Calculations on cubic cesium tin(IV) bromide with LDA yield a formation energy of -1.58 eV per atom.

With rev-vdW-DF2, we obtain for Ge2As2Te5 [P-3m1] (+1.2% biaxial strain in the (0001) plane) a strain energy Es of 2.073 meV atom⁻¹ and a ⟨σ∥⟩ (tension positive) of 0.955 GPa.

In the lab, MoSi2 (I4/mmm) shows a Poisson's ratio of 0.17 (298 K, approximate value) and a Debye temperature of 759 K (single crystal, from elastic constants, from pulse-echo elastic constants at room temperature). Calculations on beta-molybdenum disilicide [P6_222] with WC yield an elastic stiffness coefficient c44 of 144.0 GPa, a ν_VRH of 0.205, a vL (polycrystal) of 8.182 km s⁻¹, a vt (polycrystal) of 4.984 km s⁻¹ and a θD from the mean sound velocity of 690.1 K.

With MACE-MPA-0 (machine-learned potential), we obtain for SnSi5C6 [R3] (+1.6% biaxial strain in the (0001) plane) an average volume per atom of 11.7 Å³ per atom.

With MACE-MPA-0 (machine-learned potential), we obtain for BaLi2S2 [P-3m1] a formation energy of -1.59 eV per atom.

With r²SCAN, we obtain for ordered Mg0.5Zn0.5O [P3m1] a formation energy of -2.25 eV per atom.

With PBE+D3(BJ), we obtain for MgH4ZnO4 [P2/m] (-2.4% biaxial strain in the (100) plane) (remark: doubtful) a minimum first-shell coordination distance d_min of H of 0.972 Å.

With PET-MAD-S 1.6 (machine-learned potential), we obtain for ZrHfSiGe [Pm] (remark: without LO-TO splitting) a highest-frequency Γ mode without LO–TO splitting of 338 1/cm.

Calculations on Ba2TiSnO6 [Pmm2] (at 3 GPa) with GGA-PBE yield an a-axis length of 4.085 Å, a b of 8.121 Å, a unit-cell parameter c of 4.148 Å, a volumetric mass density of 6.482 g/cm^3, a mean NN distance of 2.145 Å and a minimum first-shell coordination distance d_min of Sn of 2.043 Å.

Calculations on BaCdBiF [P4/nmm] (+2% uniaxial strain along [001]) with r²SCAN yield a lowest zone-centre optic mode frequency (negative when imaginary) of 36.62 1/cm.

With PBE+D3(BJ), we obtain for Sc2Te2ClI [P3m1] a volumetric mass density of 4.752 g/cm^3, a mean NN distance of 2.802 Å, an a-axis length of 3.979 Å, a unit-cell parameter c of 12.93 Å and an average Sc-site bond length (6 nearest neighbors) of 2.829 Å.

With LDA, we obtain for ScIn3O6 [R32] (R32 order with 38% unlike pairs) (remark: doubtful: it includes the strain energy of another functional's geometry) a total-energy difference E − E(ordered R3) of -0.686 meV atom⁻¹.

Calculations on BeTiCTe [R3m] with rev-vdW-DF2 yield a calculated electronic band gap of 0.00 eV.

In the lab, CrB2 (P6/mmm) shows a = 2.969, c = 3.066 Å (θ, AlB2 type) and a density of 5.2 g/cm³. With GGA-PBE, we obtain for AlB2-type chromium diboride an a-axis length of 2.960 Å, a unit-cell parameter c of 3.031 Å, a volumetric mass density of 5.314 g/cm^3, a mean NN distance of 1.901 Å, a minimum first-shell coordination distance d_min of Cr of 2.284 Å and a longest Cr–neighbour distance in the first coordination sphere of 2.284 Å.

When unstrained CdGa2Te4 (I-4) is measured, the volume is 31.32 Å³/atom (diffraction). Calculations on defect chalcopyrite cadmium gallium telluride (+1.2% biaxial strain in the (001) plane) with CHGNet 0.3.0 (machine-learned potential) yield an average volume per atom of 34.3 Å³ per atom.

In experiments on ZrO2 (P21/c), a = 5.147, b = 5.204, c = 5.313 Å (X-ray powder diffraction, on the paper's own axes). In experiments on unstrained ZrO2 (baddeleyite, P21/c), the density is 5.82 g/cm³ (measured specific gravity, natural mineral). Calculations on monoclinic ZrO2 [P21/c] (-1.6% biaxial strain in the (010) plane) with GGA-PBEsol yield an a-axis length of 5.046 Å, a b of 5.275 Å, a unit-cell parameter c of 5.211 Å, a volumetric mass density of 5.985 g/cm^3, a mean NN distance of 2.072 Å and a minimum first-shell coordination distance d_min of Zr of 2.041 Å.

With GGA-PBE, we obtain for Al2CS [R3m] (+1% uniaxial strain along [1-100], other dimensions held) a mean NN distance of 2.050 Å, a minimum first-shell coordination distance d_min of S of 2.328 Å and a longest S–neighbour distance in the first coordination sphere of 2.618 Å.

In the lab, Ba0.5Sr0.5TiO3 (alloy, Pm-3m) shows an optical gap of 3.2 eV (film, spin-coated at 8000 rpm on Si, annealed at 850 C, Tauc plot from reflectance). With GW (G₀W₀@PBE), we obtain for BST50 [Amm2] a calculated electronic band gap of 3.33 eV.

With GGA-PBEsol, we obtain for Ga2ScAlO6 [P1] (+1.5% biaxial strain in the (100) plane) a calculated electronic band gap of 2.93 eV.

Calculations on ordered Sc0.5Al0.5N [R-3m] (+3% uniaxial strain along [11-20]) with r²SCAN yield a hole effective mass (harmonic mean over directions) of 0.480 mₑ, a strain energy Es of 10.56 meV atom⁻¹ and a tension-positive uniaxial stress of 11.04 GPa.

With PET-OMAD-S+D3(BJ) (machine-learned potential), we obtain for MgZn3O4 [P3m1] (-1.6% uniaxial strain along [1-100]) a strain energy Es of 1.048 meV atom⁻¹ and a tension-positive uniaxial stress of -1.755 GPa.

In the lab, SrSnO3 (orthorhombic, Pnma) shows an optical gap of 3.88 eV (powder, UV-Vis reflectance). Calculations on tetragonal strontium stannate [I4/mcm] with GGA-PBEsol yield a calculated electronic band gap of 1.82 eV.

With GGA-PBE, we obtain for MgCd3Te4 [P3m1] (+3% uniaxial strain along [11-20]) a strain energy Es of 3.362 meV atom⁻¹ and a tension-positive uniaxial stress of 1.040 GPa.

Calculations on ordered CrSe0.5Te0.5 [P4mm] with MS2 yield a net spin moment of 0.13 μ_B/atom.